DFT results

At the GGA-PBEsol level, an Au-on-Ag substitution (site 2 of 3) in Ag5Cu3 in P4/mmm, no. 123 (1 of 20 replaced) shows an electronic DOS in a window of about ±0.4 eV centered on the Fermi energy of 0.288 states/eV per atom. According to HSE, the (100) surface of Ti2Pt in I4/mmm (7.8 Å film) has an electronic DOS in a window of about ±0.2 eV centered on the Fermi energy of 0.673 states/eV per atom. According to TPSS, FeSO4F in C2/c (remark: not the ground state) has a highest spin magnetic moment among all atomic sites of 4.134 Bohr magnetons. Measurements on FeSO4F (C2/c) find an ordered moment of 4.32 μB (for Fe, at 2 K, by neutron diffraction). At the r²SCAN level, Ti5Fe4Rh in P4/mmm (remark: doubtful) shows a C13 of 2.23 GPa, a C33 of 178.2 GPa, a C44 of 56.41 GPa, a highest spin magnetic moment among all atomic sites of 1.699 Bohr magnetons, a polycrystalline Poisson's ratio ν (Hill average) of 0.089 and an aggregate compressional wave velocity V_P of 4.744 km/s. According to r²SCAN, a neutral Pd vacancy (site 2 of 5) in RhPd12Ag3 in P4/mmm, no. 123 (cell size N_atoms = 32) has a spin polarization near E_F of -28.65 % and a highest spin magnetic moment among all atomic sites of 1.375 Bohr magnetons. According to HSE, the (100) facet of Cs2OsO2Cl4 in I4/mmm, no. 139 (film thickness 14.4 Å) has a calculated electronic band gap of 3.2 eV. According to r²SCAN, the (10-10) facet of La3PdGa3Ge2 in P-62m, no. 189 (film thickness 6.3 Å) has an electronic DOS in a window of about ±0.2 eV centered on the Fermi energy of 0.375 states/eV per atom. According to PET-OMat-S (machine-learned potential), the (110) facet of Zr3Fe in P4/mmm, no. 123 (film thickness 4.5 Å) has a surface formation energy of 1.2 J/m2. At the LDA level, the (100) surface of ZrNiSi in Imm2 (9.8 Å film) shows an electronic DOS in a window of about ±0.2 eV centered on the Fermi energy of 0.743 states/eV per atom. According to OFR2, Zr2AuC in P63/mmc has an electronic DOS in a window of about ±0.4 eV centered on the Fermi energy of 0.706 states/eV per atom. According to r2SCAN+D3(BJ), V3TeSe in Cmcm, no. 63 has an average distance from Se to its 5 nearest neighbors of 2.534 Å. According to DD-r2SCANH, Y4N2STe2 in C2/m, no. 12 has a calculated electronic band gap of 1.8 eV. According to GGA-PBEsol, a thin film exposing the (110) face of LaY4Au5 (ca. 10 Å thick, outermost gold exchanged for nickel) (remark: doubtful) has an electronic DOS in a window of about ±0.2 eV centered on the Fermi energy of 0.697 states/eV per atom. According to mTASK, a S-on-O substitution (5-fold site) in ytterbium chromite in Pnma, no. 62 (1 of 24 replaced) (remark: 4f levels left out; 4f moments left out) has a net μ_spin per cell of 24 Bohr magnetons and a highest spin magnetic moment among all atomic sites of 3.070 Bohr magnetons. According to r2SCAN+SOC, a Sn-on-C substitution (site 6 of 8) in W3Si5C8 in Pm, no. 6 (1 of 16 replaced) (remark: doubtful: the cells may differ in a second way, such as a distortion that only some of them made, so their differences needn't come from the stated change) has an electronic DOS in a window of about ±0.4 eV centered on the Fermi energy of 0.273 states/eV per atom. At the r²SCAN level, the (11-20) facet of K2AgCoH6 in P-3m1, no. 164 (film thickness 8.4 Å) shows an E_vac − E_VBM of 3.8 eV.